Computed values

According to HSE06 hybrid DFT, chalcopyrite silver gallium telluride has a theoretical band gap of 1.19 eV. In the lab, it shows a band gap of 1.32 eV.
According to r2SCAN+D4, Ag2PtCl6 (P-31m) has a magnetic moment of 0.00 μB/atom.
At the r2SCAN+rVV10 level, TeOBr2 (#12) shows a density of 5.03 g/cm³, an energy above competing phases of 26 meV/atom and a cohesive energy of 2.73 eV/atom.
According to r2SCAN meta-GGA, CaTl5O2 (R-3m) has a lowest plasma frequency of any direction of 0.19 eV, a highest plasma frequency of any direction of 5.95 eV, a root-mean-square Fermi velocity of 9.18 10⁵ m/s, a resistivity times mean free path of 20.4 10⁻¹⁶ Ω m², a resistivity times mean free path, along the best axis of 13.6 10⁻¹⁶ Ω m² and a spin polarisation of the current, negative for the minority spin of 0.0 %.
According to r2SCAN+rVV10, ZnBaAsP (#129) has a density of 5.46 g/cm³, an energy above competing phases of 72 meV/atom, a cohesive energy of 3.47 eV/atom and a states at Fermi level of 0.07 per eV per atom.
At the rev-vdW-DF2 level, CaPI (P21/m) shows a volume of 27.3 Å³/atom.
At the PBE, for the best-conducting or the mean polarisation level, Pt2Ca2Ge (#71) (wavelength: 633, thickness: 10) shows an energy of the lowest plasmon for the best-conducting or the mean polarisation of 11.48 eV.
According to Boltzmann equation in r2SCAN, bismuth tantalate (#52) (temperature: 300) has a mean lattice thermal conductivity in r2SCAN at 300 K of 3.29 W/(m K), a lattice thermal conductivity in its worst direction at 300 K by the Boltzmann equation in r2SCAN of 2.91 W/(m K), a ratio of the best direction's lattice thermal conductivity to the worst's at 300 K by the Boltzmann equation in r2SCAN of 1.35, a mean width of the phonons, as a share of their frequency, in r2SCAN at 300 K of 2.8 % and a share of the lattice thermal conductivity that is tunnelling between modes at 300 K by the Boltzmann equation in r2SCAN of 18 %.
At the HSE06+D3 level, Bi2LaTe2I5 (#11) shows a magnetic moment of 0.00 μB/atom.
According to HSE06 hybrid DFT, Al2AcLaO6 (#51) has a theoretical band gap of 5.17 eV.
According to r2SCAN+rVV10, half-Heusler NiYSb has a formation energy of -1.00 eV/atom.
At the linear response in r2SCAN level, InTi7H4 (#123) shows an electron-phonon coupling λ in r2SCAN of 0.42.